Computed values

| Formula | Symmetry | System | Theory | Remark | Result | measured |
|---|---|---|---|---|---|---|
| Sn3Si5 | P-4m2 | - | DFT-r2SCAN | - | calculated largest gap near EF 0.302 eV; calculated highest occupied to lowest unoccupied eigenvalue gap 0.302 eV | - |
| B₂Ba₂ClO₆Y | No. 11 | neutral Ba vacancy (11-fold site), simulation box of 48 atoms | DFT-HSE06 | - | calculated largest gap near EF 5.013 eV; calculated highest occupied to lowest unoccupied eigenvalue gap 0.211 eV; total magnetic moment per cell 2 μ_B; max. atomic spin moment ms 0.436 μ_B | - |
| CaF₂ (calcium fluoride) | No. 225 | substitutional W impurity at the Ca site, on 1 of 8 sublattice sites | DFT-HSE06 | - | calculated largest gap near EF 4.901 eV; calculated highest occupied to lowest unoccupied eigenvalue gap 1.824 eV; total magnetic moment per cell 4 μ_B | undoped CaF2 (Fm-3m): band gap = 12.6 eV |
| HfLi₂O₆Te | No. 146 | substitutional N impurity at the O site (4-fold site), on 1 of 24 sublattice sites | GW (G₀W₀@r²SCAN) | - | calculated largest gap near EF 3.033 eV; calculated highest occupied to lowest unoccupied eigenvalue gap 3.033 eV | undoped HfLi2O6Te (R3): band gap = 3.98 eV (powder) |
| SrAgVO4 | P21/m | - | HISS | - | calculated largest gap near EF 4.822 eV; calculated highest occupied to lowest unoccupied eigenvalue gap 4.822 eV | - |
| As₃S₆Sc | No. 11 | - | rVV10 | - | calculated largest gap near EF 0.652 eV; calculated highest occupied to lowest unoccupied eigenvalue gap 0.652 eV | - |
| Cl₂H₃Rb₅ | No. 12 | neutral H vacancy (6-fold site), simulation box of 30 atoms | DD-r²SCANH | - | calculated largest gap near EF 2.891 eV; calculated highest occupied to lowest unoccupied eigenvalue gap 2.776 eV; total magnetic moment per cell 1 μ_B; max. atomic spin moment ms 0.018 μ_B | - |
| I₆K₂LaRb | No. 146 | neutral La-on-K antisite (site 1 of 2), simulation box of 30 atoms | PBE0 | - | calculated largest gap near EF 3.619 eV; calculated highest occupied to lowest unoccupied eigenvalue gap 1.596 eV | - |
| powellite (calcium molybdate) | - | substitutional Ni impurity at the Mo site, on 1 of 4 sublattice sites | DFT-PBEsol | doubtful: it relaxed to a cell whose proportions differ from the given one's by over 8% | calculated largest gap near EF 1.500 eV; calculated highest occupied to lowest unoccupied eigenvalue gap 0.226 eV | undoped CaMoO4 (tetragonal scheelite, I41/a): band gap = 4.5 eV (single crystal, optical absorption) |
| Cd₃Hg₂MgS₆ | No. 8 | - | r²SCAN+rVV10 | - | calculated largest gap near EF 1.012 eV; calculated highest occupied to lowest unoccupied eigenvalue gap 1.012 eV | - |
| Cd2HgS2Te | I-4m2 | - | DD-r²SCANH | - | calculated largest gap near EF 1.247 eV; calculated highest occupied to lowest unoccupied eigenvalue gap 1.247 eV | - |
| In₃N₆Sc₂Y | No. 8 | neutral N vacancy (next to 3 In, 2 Sc and 1 Y), simulation box of 24 atoms | DFT-HSE06 | doubtful: the moment doesn't fit the electron count, so bands are partly filled on this k-mesh | calculated largest gap near EF 0.997 eV; calculated highest occupied to lowest unoccupied eigenvalue gap 0.000 eV; total magnetic moment per cell 0.745 μ_B; max. atomic spin moment ms 0.073 μ_B | - |